## CdZn2O3 in Cc
r²SCAN, averaged at 300 K, over all directions results
direction-averaged hole mass: 1.71 m0

## Be2Sn2AsP3 in C2, Ga on Be's site
a hydrogen-like model (on r²SCAN's band mass) results
remark: a hydrogen-like estimate
HSE06 donor ionization energy: 0.03 eV
HSE06 trap depth of the deepest defect level, relative to the nearest band edge: 0.03 eV

## CuCd2GaTe4 in I-4
r²SCAN+rVV10 results
theoretical bandgap: 0.77 eV

## RaZrO3 in Pm-3m, (310) surface
r2SCAN results
specific surface energy: 1.31 J/m2

## tetragonal In8NiY2 in P4/mmm, tetragonal
r2SCAN results
ρ: 7.57 g/cc
energy relative to competing phases: -2 meV/atom
cohesive energy: 3.36 eV/atom
N(EF): 0.38 per eV per atom

## trigonal NdO6Pa2 in P-3m1, trigonal
HSE06 results
formation energy per atom: -3.79 eV/atom

## magnesium aluminate spinel in Fd-3m, cubic, gap: HSE06, wavelength: 589, thickness: 500
r²SCAN with independent particles and HSE06's gap, at 589 nm results
index of refraction at λ = 589 nm (if hν is below the direct bandgap): 1.68
Δn at 589 nm (for hν < direct Eg): 0.000

## monoclinic magnesium pyrovanadate in C2/c, monoclinic
r2SCAN results
bulk modulus: 59 GPa

## Ti4ZnBi2 in I4/mcm, (411) surface
r²SCAN+rVV10 results
work function: 3.95 eV

## rhombohedral Sb3Te6Y in R3m, rhombohedral
r2SCAN results
average volume per atom: 34.3 Å3/atom

## cubic NTi3Zn3 in Fd-3m, cubic, (111) surface
r2SCAN results
DFT-r2SCAN adsorption energy of atomic hydrogen: -1.27 eV
r²SCAN adsorption energy of OH: -2.713 eV
r²SCAN adsorption energy difference ΔE_H − ΔE_OH: 1.44 eV

## hexagonal CaSnZn in P63/mmc, hexagonal
r2SCAN results
average volume per atom: 25.0 Å3/atom
observed: CaSnZn (P63mc): volume = 23.86 Å³/atom (diffraction)

## triclinic Co3Mg4O32P8SnSr4 in P1, triclinic
r²SCANh results
remark: the magnetic order is undecided
largest site-resolved magnetic moment: 2.60 Bohr magnetons
saturation magnetisation μ_0M_s: 0.06 T
energy by which FM order is favored over the best competing order: -1 meV per magnetic atom

## Tb(SeO3)I in Pnma
r²SCAN+rVV10 results
formation energy per atom: -2.03 eV/atom

## orthorhombic Bi2Ca3O in Cmcm, orthorhombic, (150) surface
r2SCAN results
specific surface energy: 0.51 J/m2

## farringtonite (magnesium phosphate)
r2SCAN results
formation energy per atom: -2.87 eV/atom
observed: formation enthalpy = -3780.7 kJ/mol (farringtonite, 298 K)

## CdInAlO4 in Cmcm
r2SCAN results
net magnetization: 0.00 Bohr magnetons per atom

## monoclinic CaFeLaMoO6 in Pc, monoclinic
r²SCAN+U results
net magnetization: 0.30 Bohr magnetons per atom

## orthorhombic CeRhRu in Imma, orthorhombic
r2SCAN results
average volume per atom: 17.8 Å3/atom

## orthorhombic Ca2Ga3 in Fdd2, orthorhombic
r2SCAN results
bulk modulus: 50 GPa

## TiGaSi in Cmcm
r2SCAN results
modulus of rigidity (G): 91 GPa
Young's modulus: 219 GPa

## Ca2Pt4Zn3 in Cmce, (130) surface
r2SCAN results
work function: 3.75 eV

## roterbärite (BiCuPdSe3)
r2SCAN results
formation energy per atom: -0.37 eV/atom

## monoclinic potassium tungstate in C2/m, monoclinic
HSE06 results
theoretical bandgap: 6.26 eV

## monoclinic CuRbTe3 in P21/c, monoclinic
r2SCAN results
modulus of rigidity (G): 7 GPa
Young's modulus: 18 GPa

## cubic Ba2O6SrTe in Fm-3m, cubic
TASK results
theoretical bandgap: 5.16 eV

## BaBS3 in P1
r2SCAN results
theoretical smallest direct band-gap energy Eg,dir: 2.04 eV

## orthorhombic Bi2InNbO7 in Imma, orthorhombic
r2SCAN results
modulus of rigidity (G): 71 GPa
Young's modulus: 185 GPa

## Mn12Fe17 in I-43m, (110) surface
r2SCAN results
specific surface energy: 2.07 J/m2

## orthorhombic Nb2O7Th in Cmcm, orthorhombic
r2SCAN results
average volume per atom: 13.4 Å3/atom

## hexagonal Al3FeTa2 in P63/mmc, hexagonal
r2SCAN results
elongation of the equilibrium morphology: 1.16
Wulff shape flatness: 1
percentage area of the main crystallographic form in the equilibrium habit: 28 %
mean surface energy of the equilibrium morphology: 2.331 J/m2
5 nm particle formation energy: -0.104 eV/atom
ECS sphericity: 0.97

## monoclinic C4ClO4Re in P21/c, monoclinic
r²SCAN+rVV10 results
average volume per atom: 16.0 Å3/atom
observed: volume = 17.21 Å³/atom (293 K, diffraction)